According to DD-RSH-CAM with spin-orbit coupling, InHfSe3 (space group P-3m1) has a computed band-gap energy of 1.36 eV.
According to r²SCAN, Ba3Nb4O12 (space group I4/mmm) has a computed band-gap energy of 0.00 eV.
According to r²SCAN, Cs2Os2O9 (space group P1) has a computed band-gap energy of 1.89 eV.
According to r²SCAN+rVV10, Cs2TeI5Br (space group I4mm) has a computed band-gap energy of 1.50 eV.
At the HSE06 level, ordered Rb0.5K1.5S (space group Pn-3m) shows a computed band-gap energy of 3.15 eV.
At the HSE06 level, tetragonal zircon BiVO4 (space group I41/amd) shows a computed band-gap energy of 3.67 eV.
At the PBE level, YFe5 (space group P6/mmm) shows a computed band-gap energy of 0.00 eV.
According to HSE06, Fe2NiBe4Si2 (space group Fddd) has a computed band-gap energy of 0.89 eV.
According to HSE06, Na3PrS3 (space group R-3c) (remark: 4f levels left out) has a computed band-gap energy of 2.66 eV.
At the HSE06 level, NaLuAu2Cl6 (space group P-1) shows a computed band-gap energy of 3.58 eV.
At the r²SCAN level, Sc7Cl12 (space group R3) shows a computed band-gap energy of 0.62 eV.
According to HSEsol, Tl2TeS2 (space group Cmc21) has a computed band-gap energy of 0.73 eV.
At the HSE06 level, PbCdOF2 (space group P3m1) shows a computed band-gap energy of 2.21 eV.
According to HSE06, Nb3Br8 (space group P3m1) has a computed band-gap energy of 1.18 eV. As measured, Nb3Br8 (layer-dimerized low-temperature phase, R-3m) has an optical gap of 0.37 eV (single crystal, FTIR transmission spectroscopy).
At the HSE06 level, HgCl (space group I4/mmm) shows a computed band-gap energy of 3.40 eV. When it is measured, the band gap is 3.5 eV.
According to r²SCAN, K4Mo3Re6O27 (space group P3m1) has a computed band-gap energy of 0.00 eV.